| Crystal | Symmetry | Method | Remark | Result | measured |
|---|---|---|---|---|---|
| filled skutterudite CeOs4P12 | - | r²SCAN+rVV10, corrected for spin-orbit coupling | - | E_form -0.7 eV atom⁻¹ | - |
| MnI2 | P-3m1 | BEEF-vdW | - | calculated minimum direct energy gap 1.87 eV | MnI2 (P-3m1): band gap = 4.4 eV (film, 1 layer, scanning tunnelling microscopy and spectroscopy) |
| ordered GaSn0.5Ge0.5S3 | Fdd2, orthorhombic | RPBE | - | mean atomic volume 27 A^3/atom | volume = 23.79 Å³/atom (298 K, diffraction) |
| Al14Ca12O33 | I-4, tetragonal | r²SCANh | - | mean atomic volume 14 A^3/atom | - |
| Na2In2GeS6 | Cc | HSEsol | - | calculated electronic band gap 3.4 eV | band gap = 3.17 eV (powder, 298 K, UV-vis diffuse reflectance) |
| rhombohedral Ni3S2 | - | PBE+D3 | D3 may have made this false | sound velocity, longitudinal 5.93 km/s; transverse sound speed c_T 3.10 km/s; Debye characteristic temperature 437 K | - |
| antifluorite Na2S | Fm-3m, cubic | revPBE+D3 | - | mean atomic volume 22 A^3/atom | volume = 23.39 Å³/atom (diffraction) |
| Bi12SiO20 | I23 | rVV10 | - | E_form -1.5 eV atom⁻¹ | - |